compound & symmetry & case & method & cell volume per atom [A^3/atom] & lab value \\
\hline
Pt$_{3}$NbS$_{8}$ & P$\bar{3}$m1, trigonal & +3.6% biaxial strain in the (0001) plane & r2SCAN+D3(BJ) & 19.3 & - \\
BaSrO2 & P-6m2 & - & DFT (PBEsol) & 18.2 & - \\
In6Se5 & C2/m & - & DFT (PBEsol) & 25.5 & - \\
Mg2HgZnS4 & Cm & - & PBEsol+D3(BJ) & 21.7 & - \\
AlIn$_{2}$As$_{2}$Sb & P$\bar{3}$m1, trigonal & - & DFT (PBEsol) & 22.7 & - \\
SnMnSr & P4/nmm, tetragonal & at 2 GPa & DFT (PBEsol) & 25.2 & SnMnSr (P4/nmm) at ambient pressure: volume = 27.89 Å³/atom (diffraction) \\
PbGe$_{3}$SSe$_{3}$ & Cm, monoclinic & -2.25% uniaxial strain along [010] & HISS & 24.7 & - \\
C$_{10}$H$_{10}$Br$_{6}$IN$_{2}$P & C2/m, monoclinic & at 1 GPa & rVV10 & 15.0 & - \\
Sc$_{2}$PAs & P6$_{3}$/mmc, hexagonal & - & hybrid DFT (HSE06) & 19.8 & - \\
TiZr$_{3}$Se$_{8}$ & Cmmm, orthorhombic & - & GFN1-xTB (tight binding) & 24.4 & - \\
Hg$_{2}$CdMg$_{2}$Te$_{5}$ & F222, orthorhombic & - & hybrid DFT (HSE06) & 34.7 & - \\
Hg2MgZnSe4 & Aem2 & - & DFT (r2SCAN) & 26.9 & - \\
AuTi$_{3}$ & P4/mmm, tetragonal & - & DFT (PBEsol) & 16.5 & AuTi3 (Pm-3m): volume = 17.83 Å³/atom (diffraction) \\
bcc La & - & at 2 GPa & DFT (PBEsol) & 32.8 & La (Fm-3m) at ambient pressure: volume = 37.13 Å³/atom (diffraction) \\
Li$_{10}$SiP$_{2}$Se$_{12}$ & P4$_{2}$mc, tetragonal & - & PET-OMat-S (machine-learned potential) & 22.8 & - \\
Cs2BaCd2S4 & C2/m & - & DFT (PBEsol) & 31.1 & - \\